Simulation summary

crystal	symmetry	case	expt.	theory	remark	result
Fe₂ZnAl intermetallic	I4/mmm, No. 139	ferromagnetic (110) planes stacked antiferromagnetically	-	HSE12	doubtful: it includes the strain energy of another functional's geometry	relative energy vs. the run started from ferromagnetic order 214.8 meV per Fe atom
CoPt₂Cu₃ intermetallic	Pmmm, No. 47	-	-	DFT (LDA)	-	lowest optical-branch frequency at the BZ center (negative for an imaginary mode) 69.95 cm⁻¹
Mo₂S₅Te₃W₂	P3m1, No. 156	-	-	HSE06+D3(BJ)	-	calculated minimum direct energy gap 0.951 eV
WMoSe₄ (tungsten molybdenum selenide)	P6̄m2, No. 187	P6̄m2 chemical order, 50% hetero-pairs	-	HSE06+D3	-	crystallographic density Dx 8.139 g/cm^3; avg. NN distance rNN 2.510 Å; lattice constant a 6.537 Å; cell length c 13.14 Å
ZnY2GeN4	I-42m	-	-	DFT-PBEsol	without LO-TO splitting	highest phonon wavenumber at q = 0 (without LO–TO splitting) 669 cm⁻¹
NbW₄Mo₅ intermetallic	P4/mmm, No. 123	uniaxial strain ∥ [001]: +2%	-	hybrid DFT (HSE06)	-	calculated band gap Eg 0.00 eV
CuPt-ordered Ga2PAs	R3m	-	GaP0.5As0.5 (alloy, F-43m): band gap 2.05 eV	HSE06@PBE	-	calculated band gap Eg 1.78 eV
C₆H₉TlF₃NO	P2₁/c, No. 14	-	-	r²SCAN+D3(BJ)	-	volume 9.8 A^3/atom
Mg₃HfTi₂Ag₆ intermetallic	Cmmm, No. 65	uniaxial strain ∥ [100]: -1%	-	hybrid DFT (HSE06)	-	net magnetic moment μ 0.27 μ_B/atom
AgInTe2	I-42d	-	volume 33.02 Å³/atom (diffraction)	DFT (r2SCAN)	-	volume 34.1 A^3/atom
AlBGa₄P₄Sb₂	Cm, No. 8	-	-	SevenNet-l3i5 (machine-learned potential)	-	G_VRH 31.84 GPa; Hill Young's modulus EH 81.28 GPa; Voigt-Reuss-Hill Poisson ratio ν_VRH 0.277; estimated Vickers hardness (empirical correlation) 4.808 GPa; aggregate compressional wave velocity VP 4.825 km s⁻¹; transverse elastic wave velocity in the polycrystal 2.682 km s⁻¹
BaO₈Se₂Sr	P3̄m1, No. 164	-	-	LMBJ	-	effective mass of electrons 0.67 m₀